Q: What does rev-vdW-DF2 give for NbP6O12 (R-3) (+1.2% biaxial strain in the (0001) plane)?
A: The theoretical band gap is 0.00 eV.

Q: What does r2SCAN give for Mn$_{2}$Zr$_{2}$CGe$_{2}$ (I4/mmm) (remark: doubtful; without LO-TO splitting)?
A: The highest phonon wavenumber at q = 0 (without LO–TO splitting) is 675 cm-1.

Task: estimate the PBEsol result for YSc2AlC (P4/mmm).
Answer: mean density of states in a window of roughly ±0.2 eV centred on E$_{F}$ 0.299 states/eV per atom, arithmetic mean of the Voigt and Reuss shear moduli 77.35 GPa, Hill-averaged Young's modulus 183.6 GPa, single-crystal elastic constant C11 204.3 GPa, single-crystal elastic constant C12 57.20 GPa and single-crystal elastic constant C13 33.51 GPa

Task: estimate the PET-MAD-S 1.6 (machine-learned potential) result for Nb$_{3}$Ru (Pm-3n).
Answer: average volume per atom 17.0 Å³ per atom

Task: estimate the r2SCAN result for cubic Laves phase CaPt$_{2}$ (at the lattice parameters of CaRh$_{2}$).
Answer: mean distance to the closest neighbouring atom 2.809 Å and avg. NN distance at the Pt site (6 neighbors) 2.656 Å

Q: What does r2SCAN give for Mn$_{2}$Ni$_{3}$Zn (P-3m1)?
A: The formation energy is -0.29 eV/atom.

Q: What does MACE-MPA-0 (machine-learned potential) give for SrIr$_{2}$In$_{9}$ (P6/mmm)?
A: The compression modulus is 55 GPa.

Task: estimate the vdW-DF3-opt1 result for Zr$_{2}$TiS$_{6}$ (P-31c) (remark: doubtful: it includes the strain energy of another functional's geometry).
Answer: formation energy -1.64 eV/atom

Q: What does r²SCAN+rVV10 give for HfPd (P4/nmm) (-3% biaxial strain in the (110) plane)?
A: The mean density of states in a window of roughly ±0.2 eV centred on E$_{F}$ is 0.736 states/eV per atom and the average Fermi velocity is 3.076 10⁵ m/s.

Task: estimate the BEEF-vdW result for Sn2PtTe6 (P-3m1).
Answer: mean density of states in a window of roughly ±0.2 eV centred on E$_{F}$ 0.417 states/eV per atom, arithmetic mean of the Voigt and Reuss shear moduli 10.43 GPa, Hill-averaged Young's modulus 27.76 GPa, single-crystal elastic constant C11 72.98 GPa, single-crystal elastic constant C12 30.17 GPa and single-crystal elastic constant C13 16.03 GPa

Q: What does PBEsol give for B$_{3}$AlSb$_{3}$As (Pmm2) (remark: without LO-TO splitting)?
A: The highest phonon wavenumber at q = 0 (without LO–TO splitting) is 603 cm-1.

Q: What does vdW-DF-C09 give for Mn$_{2}$N (dimanganese nitride) (P6$_{3}$/mmc)?
A: The average volume per atom is 8.6 Å³ per atom.

Q: What does HSE06 give for Mn$_{3}$Sn$_{2}$ (Pnma)?
A: The mean density of states in a window of roughly ±0.4 eV centred on E$_{F}$ is 0.345 states/eV per atom, the spin polarisation near the Fermi level is -10.14 % and the largest on-site spin moment is 4.366 μ_B.
Experiment gives it an ordered moment of 2.3 μB (powder, for Mn, neutron diffraction at low temperature).

Task: estimate the PBEsol result for ordered Hf$_{0.5}$Zr$_{0.5}$Sb$_{0.5}$As$_{0.5}$ (P6$_{3}$mc).
Answer: average volume per atom 21.4 Å³ per atom

Task: estimate the SevenNet-l3i5 (machine-learned potential) result for MgMnAu$_{2}$ (Fm-3m).
Answer: compression modulus 107 GPa

Q: What does PBEsol give for Cs$_{2}$CdSe$_{2}$ (Ibam)?
A: The average volume per atom is 37.4 Å³ per atom.

Q: What does LAK give for CaC4O4 (I41/amd) (+0.8% uniaxial strain along [100]) (remark: doubtful)?
A: The reciprocal of the direction-averaged inverse hole effective mass is 3.164 m_e.

Q: What does r2SCAN give for Mg2PbH6 (P-31m)?
A: The m$_{e}$* is 0.31 m_e.

Task: estimate the r2SCAN result for NbAl$_{4}$ (I4/m).
Answer: average volume per atom 16.0 Å³ per atom

Task: estimate the PET-OMat-S (machine-learned potential) result for Co$_{3}$Ni$_{5}$B$_{8}$ (Cm).
Answer: wavenumber of the lowest-lying optical phonon at the Brillouin zone centre (negative if imaginary) 137.4 cm-1

Task: estimate the PBEsol result for Fe6InGe (P4/mmm) (+3% shear strain between [110] and [001]).
Answer: mean distance to the closest neighbouring atom 2.524 Å, shortest Fe nearest-neighbour distance 2.494 Å and first-shell Fe bond distance (max.) 2.689 Å

Task: estimate the r2SCAN result for Mg2ScPd9 (R-3m) (on the lattice of Mg2ScNi9).
Answer: mean density of states in a window of roughly ±0.4 eV centred on E$_{F}$ 0.466 states/eV per atom

Task: estimate the HSE06 result for ordered Hg$_{0.2}$Mg$_{0.8}$Se$_{0.4}$Te$_{0.6}$ (R3m) (-1.6% uniaxial strain parallel to [11-20]).
Answer: theoretical band gap 1.48 eV

Q: What does r2SCAN give for LaScRh$_{2}$Te$_{2}$ (P-4m2)?
A: The volumetric mass density is 7.682 g cm⁻³, the mean distance to the closest neighbouring atom is 2.800 Å, the lattice parameter along the a axis is 4.616 Å, the cell parameter along the c axis is 6.543 Å and the avg. NN distance at the La site (4 neighbors) is 2.928 Å.